compound	space group	case	method	remark	result	measured
galena (PbS)	Fm-3m	(001) surface, 11.8 Å film	PBE	-	electron affinity (EA) 3.1 eV	PbS (Fm-3m): electron affinity 4.6 eV (300 K)
CsSb2S4	P-1	neutral V_Sb (site 2 of 2), supercell of 28 atoms	vdW-DF-cx	-	total spin moment ms of the cell 0.995 μB; maximum atom-resolved spin moment 0.198 μB	-
MoB	I41/amd	-	PET-MAD-S 1.6 (machine-learned potential)	-	atomic volume 10 Å³ per atom	volume 10.23 Å³/atom (diffraction)
CuAu-type CuInS2	-	Co_Cu, substitution level 1/8	PBEsol	-	theoretical gap between the highest occupied and lowest unoccupied levels 0.000 eV	-
TaW3GeSi7	Cm	-	r2SCAN	-	E_form -0.3 eV/atom	-
CoFe7N2	P4/mmm	-	PET-OMat-S (machine-learned potential)	-	atomic volume 11 Å³ per atom	-
Ti4PdPt3Si4	P-43m	-	r2SCAN	-	CBM effective mass 0.55 m₀	-
ordered Hf0.75Zr0.25Se2	P2/m	-	PBE+D3(BJ)	-	avg. interlayer spacing 6.070 Å	-
ordered Ge0.375Si0.625	Amm2	neutral V_Si (next to 4 Si), 32-atom simulation cell, +4.5% equibiaxial strain parallel to (001)	PBEsol	-	average outward movement of the atoms coordinating the defect site -0.165 Å; maximum change in position of a host atom 0.203 Å	-
SnCoO2	R-3m	Sb_Sn, substitution level 1/7	PBE	-	electronic density of states near the Fermi level (within about 0.4 eV) 0.333 states/eV per atom	-
InGa4P3As2	Cm	neutral V_Ga (site 3 of 4), 30-atom host supercell, chemical potentials taken from the elemental phases	PET-OMAD-S (machine-learned potential)	-	defect formation energy 3.3 eV	-
L12 Fe3Ge	-	(111) surface plane, 8.3 Å thick layer	revPBE	doubtful: it includes the strain energy of another functional's geometry	surface energy σ 1.3 J/m2	-
TiSi2	-	(100) slab, thickness ≈ 7 Å, Ta substituted for the outermost Ti	LDA	-	electronic density of states near the Fermi level (within about 0.2 eV) 0.637 states/eV per atom	-
SnGeS2Se2	Pm	2D slab, 4-layer-thick film	r2SCAN+rVV10	doubtful	ionization energy 5.6 eV	-
SiC3	Cc	-	PET-OMat-S (machine-learned potential)	-	mixing energy relative to Si and C in the Ia-3 structure 69.81 meV atom⁻¹	-
InAl2Sb3	I-4m2	(100) surface, 4.4 Å film	r2SCAN	-	average nearest-neighbor distance 2.654 Å; slab thickness between the outermost nuclei 3.326 Å; smallest interatomic separation 2.614 Å	-
ZrSnO4	I41/amd	(001) surface plane, 5.2 Å thick layer	MACE-MPA-0+D3(BJ) (machine-learned potential)	-	surface energy σ 1.8 J/m2	-
BiSbTe3	-	2D slab	HSE06	-	theoretical largest energy gap near the Fermi level 1.212 eV; theoretical gap between the highest occupied and lowest unoccupied levels 1.212 eV	-
GaAlSbAs	R3m	-	LDA	-	highest Γ-point phonon frequency of the simulation cell 338.5 1/cm	-
MgSiP2	R-3m	(10-10) surface plane, 7.1 Å thick layer	LDA	doubtful	electronic density of states near the Fermi level (within about 0.2 eV) 0.309 states/eV per atom	-
HfZrNbN3	Imm2	neutral V_Nb, supercell of 30 atoms	PBE	-	electronic density of states near the Fermi level (within about 0.4 eV) 0.293 states/eV per atom	-
Cd4MnTe5	I-4	-	PBEsol	-	a-axis length 10.17 Å; c 6.434 Å	-
RuIr	P-6m2	(11-20) surface plane, 5.5 Å thick layer	PBEsol	doubtful: it includes the strain energy of another functional's geometry	surface energy σ 3.8 J/m2	-
WMoGeSi3	Amm2	-	PET-MAD-S 1.6 (machine-learned potential)	-	E_form -0.3 eV/atom	-